First-principles data

When monoclinic N2Na2Si in C2/m is calculated with PBEsol (remark: doubtful: it relaxed to a cell whose proportions differ from the given one's by over 8%), the mean atomic volume is 15 A^3/atom. When TaMo5 in C2/m is calculated with SOGGA11, the mean atomic volume is 16 A^3/atom. When α-VIr in Cmmm (+2.4% uniaxial strain along [010]) is calculated with r2SCAN, the mean atomic volume is 14 A^3/atom. In the lab, unstrained VIr (Cmmm) shows a volume of 13.67 Å³/atom (diffraction). When orthorhombic Cl2OTe in Pca21 is calculated with SevenNet-0+D3(BJ) (machine-learned potential), the mean atomic volume is 23 A^3/atom. We ran SCC-DFTB (tight binding) on Si in C2/m (+1.5% biaxial strain in the (001) plane) and found that its mean atomic volume is 22 A^3/atom. Experiment gives unstrained Si (Fd-3m) a volume of 20.02 Å³/atom (300 K, diffraction). When orthorhombic Br5ClRb2V2 in Amm2 is calculated with r2SCAN (remark: not the ground state), the mean atomic volume is 30 A^3/atom. We ran PBEsol on cubic F6InSc in Fm-3m and found that its mean atomic volume is 17 A^3/atom. When orthorhombic Al5GaP6 in Pmm2 is calculated with GFN1-xTB (tight binding), the mean atomic volume is 22 A^3/atom. When rhombohedral Cd2MgTe5Zn2 in R3m is calculated with PBEsol, the mean atomic volume is 31 A^3/atom. When Mg2AgAu4 in I4/mmm is calculated with HSEsol, the mean atomic volume is 18 A^3/atom. We ran r2SCAN on Ca2SSe in P4/mmm (-0.75% biaxial strain in the (001) plane) and found that its mean atomic volume is 24 A^3/atom. When tetragonal Mg2PbSb4Si in I-4 ((001) biaxial strain, ε = -0.8%) is calculated with HSE06, the mean atomic volume is 33 A^3/atom. When Mg4Rh3Ir in R-3m is calculated with HSE06, the mean atomic volume is 15 A^3/atom. We ran PET-OMAD-S (machine-learned potential) on Li3SbS4 in P-43m and found that its mean atomic volume is 21 A^3/atom. We ran r2SCAN on kesterite CuLi2PS4 and found that its mean atomic volume is 19 A^3/atom. When trigonal BiNOTh2 in P3m1 is calculated with r2SCAN, the mean atomic volume is 22 A^3/atom.